With WC, we obtain for the (11-20) face of barium gold nitride (Ba2AuN) (space group R-3m, rhombohedral) (14.0 Å thick film) (remark: doubtful: it includes the strain energy of another functional's geometry) a surface energy of 0.7 J/m2.
Calculations on the (11-20) face of Ti-Cu-Al compound Ti4CuAl3 (space group R3m, rhombohedral) (5.7 Å thick film) with optB88-vdW (remark: doubtful: the cells may differ in a second way, such as a distortion that only some of them made, so their differences needn't come from the stated change) yield a work function of 3.3 eV.
With TASK, we obtain for Ba3Tb2O5Cl2 (space group I4/mmm, tetragonal) a largest spin moment on one atom of 5.825 μB.
With SG4, we obtain for the (100) surface of Au2Zn3 (space group Fdd2) (9.2 Å film) a density of states within about 0.2 eV of the Fermi level of 0.314 states/eV per atom.
Calculations on the (11-20) surface of YNi2Ga (space group R-3m) (12.3 Å film) with HSE06 hybrid DFT yield a calculated band gap of 0.0 eV.
With PET-MAD-S 1.6 (machine-learned potential), we obtain for the (10-10) face of lithium niobium fluoride (Li2NbF6) (space group P-31m, trigonal) (17.1 Å thick film) a surface energy of 0.4 J/m2.
With MVS, we obtain for the (110) surface of HfTiNbPd (space group P4mm) (6.9 Å film) a work function of 4.2 eV.
With r2SCAN meta-GGA, we obtain for Al substituting for Cr in Cr3Ge (space group Pm-3n) (1 in 24) a lattice constant a of 4.560 Å, a mean distance from the doped site to its 14 nearest neighbours of 2.669 Å and a change in volume per atom of 0.907 %.
With DFT (PBEsol), we obtain for the Mn-Ru-Ga compound MnRu5Ga4 (space group P4/mmm, tetragonal) a density of states within about 0.2 eV of the Fermi level of 0.726 states/eV per atom, a spin polarisation near the Fermi level of 15.85 %, a shear modulus (Hill average) of 111.0 GPa, a Young's modulus (Hill average) of 287.5 GPa, an elastic constant C11 of 343.2 GPa and an elastic constant C12 of 180.4 GPa.
Calculations on a neutral Ru antisite on the Zn site (Ru(Zn)) in V-Ru-Zn compound VRu2Zn (space group Fm-3m, cubic) (32-site supercell) with r2SCAN meta-GGA yield a density of states within about 0.4 eV of the Fermi level of 0.663 states/eV per atom, a spin polarisation near the Fermi level of -0.63 %, a net spin moment of the cell of 2.854 μB and a largest spin moment on one atom of 1.239 μB.
With DFT (PBEsol), we obtain for the (10-11) face of Nb-Ru compound Nb6Ru7 (space group R-3m, rhombohedral) (13.1 Å thick film) a work function of 4.2 eV.
Calculations on the (11-20) face of ordered Ta0.5Nb0.5W2 (space group P-3m1, trigonal) (9.0 Å thick film) with optPBE-vdW yield a density of states within about 0.2 eV of the Fermi level of 0.739 states/eV per atom.
With HSE06 hybrid DFT, we obtain for Sb substituting for Te (site 3 of 3) in Cu2SiTe3 (space group Cc) (1 in 18) a calculated widest gap near the Fermi level of 0.768 eV and a calculated gap between filled and empty levels of 0.000 eV.
In the lab, AgCNS (C2/c) shows a band gap of 3.4 eV (powder, nanostructure, diffuse reflectance). Calculations on Se at the Ag position (Se(Ag)) in orthorhombic AgCNS (space group Pnnm, orthorhombic) (on 1 of 8 sublattice sites) with r2SCAN meta-GGA yield a calculated widest gap near the Fermi level of 2.457 eV and a calculated gap between filled and empty levels of 0.155 eV.
Calculations on a neutral Ti-on-Zr antisite in Zr2TiVS8 (space group P-3m1) (36-atom cell) with rVV10 (remark: doubtful: the cells may differ in a second way, such as a distortion that only some of them made, so their differences needn't come from the stated change) yield a largest spin moment on one atom of 1.221 μB.
Calculations on the (100) face of Ag-Zn-Ga compound Ag2Zn8Ga (space group C2/m, monoclinic) (6.7 Å thick film) with r2SCAN meta-GGA yield a surface energy of 0.9 J/m2.